At the PBEsol level, B2Al2NP3 in P3m1, #156 ([11-20] axis strained uniaxially by -1%) shows a volume of 13 Å³ per atom.

According to PBEsol, Hf15Co in Cmmm, #65 has a volume of 21 Å³ per atom.

According to r2SCAN, PbO in Pm-3m, #221 has a volume of 16 Å³ per atom. Experimentally, PbO (P4/nmm) has a volume of 19.84 Å³/atom (diffraction).

According to PET-MAD-S 1.6 (machine-learned potential), LiAgSn2Te2F2 in P-4m2, #115 has a volume of 21 Å³ per atom.

According to PBEsol, GeIrF6 in P3, #143 has a volume of 13 Å³ per atom.

At the PET-OMAD-S (machine-learned potential) level, CaTiIrGa in F-43m shows a volume of 16 Å³ per atom.

According to MS0, In3AlP2Sb2 in P3m1 has a volume of 29 Å³ per atom.

According to rVV10, CaPt2GeSi in P4/nmm has a volume of 19 Å³ per atom.

According to PBEsol, rhombohedral LaGaO3 in R-3c, #167 (3 GPa) has a volume of 11 Å³ per atom. Experimentally, LaGaO3 (R-3c) at ambient pressure has a volume of 11.91 Å³/atom (diffraction).

At the rVV10 level, CS14 in R-3m shows a volume of 25 Å³ per atom. In the lab, it shows a volume of 25.30 Å³/atom (diffraction).

At the PET-OMat-S (machine-learned potential) level, Pt3PdNi4 in P4mm, #99 shows a volume of 13 Å³ per atom.

At the HSE06 level, WMoO6 in R3m, #160 ((0001) biaxial strain, ε = -1%) shows a volume of 14 Å³ per atom.

According to HSE06, Sr2Bi2O2Se3 in C2/m, #12 ((001) biaxial strain, ε = +1.5%) has a volume of 25 Å³ per atom. Experiment gives unstrained Sr2Bi2O2Se3 (P21/c) a volume of 24.33 Å³/atom (295 K, diffraction).

At the PBEsol level, WNbPt2 in Cmmm, #65 shows a volume of 15 Å³ per atom.

At the TM level, TiFe4Ir in F-43m, #216 (spin-parallel state) shows a volume of 12 Å³ per atom.

At the r2SCAN level, MnNi2Ga3 in P4/mmm, #123 (remark: not the ground state) shows a volume of 13 Å³ per atom.

According to SevenNet-l3i5 (machine-learned potential), Ba3NiN2O in P4/mmm has a volume of 22 Å³ per atom.

According to r2SCAN+D3(BJ), BiSb3S3 in R-3m, #166 ((0001) biaxial strain, ε = -1%) has a volume of 27 Å³ per atom.

At the r2SCAN level, YAu4Cu2 in I4/mmm shows a volume of 18 Å³ per atom.

According to r2SCAN, Pb4SnS3Se2 in I4/mmm, #139 (1 GPa) has a volume of 27 Å³ per atom.

According to PET-OMat-S (machine-learned potential), ZrCu3S4 in P-43m, #215 has a volume of 22 Å³ per atom.

According to BEEF-vdW, TiPd3Au2 in Cmmm has a volume of 16 Å³ per atom.

According to rev-vdW-DF2, AuCu3-type YPd3 has a volume of 17 Å³ per atom. In the lab, it shows a volume of 16.74 Å³/atom (diffraction).

According to optB88-vdW, Cs2CrBr6 in Fm-3m (+2% uniaxial strain along [110]) has a volume of 32 Å³ per atom.